First-principles data

Within PBE+D3(BJ), ZnSiN2 (P3m1) (-1% biaxial strain in the (0001) plane) is found to have a calculated Eg^dir of 1.052 eV.

Within MACE-MPA-0 (machine-learned potential), cubic AlP (+3.6% shear strain between [110] and [001]) is found to have an E(ε) − E(0) of 5.248 meV atom⁻¹ and a τ_shear of 2.250 GPa.

Within PBE+D3(BJ), CdTe is found to have a mean atomic volume of 35 Å³ per atom. Measurements on it find a volume of 34.01 Å³/atom (diffraction).

Within PBE, AuLaGe (P63mc) (-1.5% biaxial strain in the (0001) plane) is found to have an E(ε) − E(0) of 5.667 meV atom⁻¹ and an average in-plane normal stress (+ tensile, − compressive) of -2.264 GPa.